As2 Ga1 In1 [P3m1], under biaxial strain of +1.5% in the (11-20) plane | PET-MAD-S 1.6 (machine-learned potential) (remark: without LO-TO splitting) | maximum zone-center phonon frequency (no LO-TO splitting) 234 cm⁻¹
Al4 Fe1 Hg1 S8 [F-43m] | MACE-MPA-0 (machine-learned potential) | V/N 19.0 A^3/atom
β-strontium carbodiimide | PET-OMAD-S (machine-learned potential) | V/N 16.8 A^3/atom [lab value: volume = 17.12 Å³/atom (293 K, diffraction)]
HfVAsP [Imm2] | PET-OMat-S (machine-learned potential) | compression modulus 135 GPa
Ge1 Si1 [R-3m] | DFT (PBE) | compression modulus 74 GPa
NbMoRuCo [Pmmm] | DFT (PBEsol) | V/N 14.0 A^3/atom
BiAlPAs [P3m1] | DFT (PBEsol) | formation energy from the elements -0.06 eV/atom
In5 N2 P3 [Cm], under biaxial strain of -1% in the (11-20) plane | TPSS | density of electronic states g(E) within roughly 0.2 eV on either side of the Fermi level 0.084 states/eV per atom
Cd1 Hg1 Se2 [P3m1], +0.75% [1-100] uniaxial strain | Stillinger-Weber (force field) | strain energy per atom 0.316 meV atom⁻¹ | uniaxial tensile stress (negative in compression) 0.494 GPa
Al2 As1 Ga2 Sb3 [C2] | DFT (PBE) | ρ_calc 4.634 g/cm³ | mean NN distance 2.579 Å | length of lattice vector a 8.634 Å | lattice parameter b 12.17 Å | c lattice constant 8.641 Å | β (conventional cell) 90.00 degrees
Li2 Nb1 Sb1 Se6 [R-3] | DFT (PBE) (remark: without LO-TO splitting) | maximum zone-center phonon frequency (no LO-TO splitting) 264 cm⁻¹
Co1 Fe2 Ir3 Pt2 [Pmm2], -3% equibiaxial strain in (010), other strain components zero | DFT (PBEsol) | mean NN distance 2.535 Å | shortest bond length from Fe to its first coordination sphere 2.508 Å | maximum distance from Fe to its first-shell neighbors 2.688 Å
InGaS2 [P-6m2] | PBE+D3 | V/N 24.5 A^3/atom
gallium monoselenide [I4/mcm], +2.4% [110] uniaxial strain | DFT (PBEsol) | strain energy per atom 1.659 meV atom⁻¹ | uniaxial tensile stress (negative in compression) 1.108 GPa
CsPbClBr2 [P4/mmm] | SevenNet-l3i5 (machine-learned potential) | c44 4.55 GPa
Ag2 Nb1 O6 V1 [Fm-3m] | DFT (PBEsol) | calculated energy band gap 0.35 eV
Cd2 S1 Se1 [P-4m2], ε = +2% along [100], all other strain components zero | DFT (PBEsol) | calculated energy band gap 0.61 eV
S1 Se3 V1 W1 [P3m1] | LDA (VWN) | density of electronic states g(E) within roughly 0.2 eV on either side of the Fermi level 0.410 states/eV per atom | electron spin polarization in an energy window around EF -10.22 % | largest atomic spin magnetic moment 0.538 μ_B
Ca3 Fe1 Mg3 P4 [P6_3mc] | DFT (PBE) | V/N 20.5 A^3/atom
boron nitride, two-dimensional crystal, biaxial in-plane strain ε = +1.6% | DFT (PBE) | lowest ω_opt(Γ) (< 0 if imaginary) 806.1 cm⁻¹
Ba2ZrTiO6 [P4mm], -3% biaxial strain in the (110) plane | HSEsol | calculated energy band gap 3.95 eV [lab value: unstrained Ba2ZrTiO6 (alloy, Pm-3m): band gap = 3.3 eV (diffuse reflectance)]
Sn2SSe3, sheet | DFT (PBEsol) (remark: doubtful) | E_vac − E_VBM 5.99 eV
WReO6 [P4/mmm] | DFT (PBEsol) | ρ_calc 7.122 g/cm³ | mean NN distance 1.886 Å | length of lattice vector a 3.787 Å | c lattice constant 7.577 Å | mean Re-site bond distance (CN = 5) 1.886 Å
Au5 Co1 Sn6 [P-3m1] | SevenNet-0 (machine-learned potential) (remark: without LO-TO splitting) | maximum zone-center phonon frequency (no LO-TO splitting) 195 cm⁻¹
rosiaite-type strontium metaantimonate | MS2 | hole eff. mass (directional harmonic avg.) 3.925 mₑ
C15 CaRh2, external pressure of 2.5 GPa | DFT (PBE) | calculated energy band gap 0.00 eV [lab value: CaRh2 (Fd-3m) at ambient pressure: band gap = 0 eV (a metal, no gap)]
Bi1 O2 Sc1 Te1 [I4mm], lattice fixed to that of ScBiO2Se | MACE-MPA-0+D3(BJ) (machine-learned potential) (remark: without LO-TO splitting) | maximum zone-center phonon frequency (no LO-TO splitting) 508 cm⁻¹
Sr2Cl2BrI [R3m], +3.6% biaxial strain in the (0001) plane | HSE06@PBE | calculated min. direct gap 5.376 eV
B4 Ge1 Zn1 [Pmmm], external pressure of 3 GPa | DFT (LDA) | V/N 9.0 A^3/atom
SnSi11 [P-4m2], +3% biaxial strain in the (001) plane | DFT (r2SCAN) | strain energy per atom 19.10 meV atom⁻¹ | direction-averaged in-plane stress σip (positive for tension) 4.649 GPa
tetragonal bismuth(III) oxychloride [P4/nmm], +1.5% [110] uniaxial strain | PBE+D3(BJ) | lowest ω_opt(Γ) (< 0 if imaginary) 67.01 cm⁻¹
Al1 La1 O6 Sc2 [P-3m1] | DFT (r2SCAN) | formation energy from the elements -3.34 eV/atom